Q: What does PET-OMAD-S (machine-learned potential) give for monoclinic TaNbCN (Cm)?
A: The volume is 11 Å³/atom.

Q: What does SevenNet-0+D3(BJ) (machine-learned potential) give for Ru2SnSeS2 (Pc)?
A: The volume is 17 Å³/atom.

Task: estimate the PBEsol result for rhombohedral LaBiFe2O6 (R32) (biaxially strained by -0.8% in the (0001) plane).
Answer: volume 11 Å³/atom

Task: estimate the rigid-ion Morse (force field) result for rhombohedral ScAlO3 (R3) (biaxially strained by -1.5% in the (0001) plane).
Answer: volume 10 Å³/atom
When unstrained ScAlO3 (Pnma) is measured, the volume is 9.30 Å³/atom (293 K, diffraction).